Computed values

* BaSrLaBiO6 [No. 7]: r²SCAN self-trapped hole (STH) binding energy 0.595 eV, separation between the STH level and the top of the valence band 1.72 eV
* MgMnTe2 [No. 160]: r2SCAN+rVV10 maximum on-site magnetic moment 4.38 μ_B, μ_0M_s 0.00 T, energy gain of the FM state over the most stable alternative spin configuration -53 meV per magnetic atom
* Pt2TiSi [No. 63], (1 1 2) face: RPBE Cl adsorption energy (RPBE) -1.292 eV
* MoTe2 [No. 31], without spin polarization: r2SCAN+D4 cell volume per atom 26 Å³ per atom; vs experiment: MoTe2 (P63/mmc): volume 24.96 Å³/atom (diffraction)
* CaSnSe2 [No. 166]: r²SCAN formation energy per atom -1.3 eV atom⁻¹
* Ta6Mo [No. 12], (4 0 1) face: r2SCAN+rVV10 electron work function 4.9 eV
* RbNa3Li12Ge4O16 [I4/m], (110) surface: r²SCAN (remark: may be polar) surface energy per unit area 1.2 J m⁻²
* SrCe2Cu4Ge4 [No. 71]: r2SCAN+rVV10 formation energy per atom -0.5 eV atom⁻¹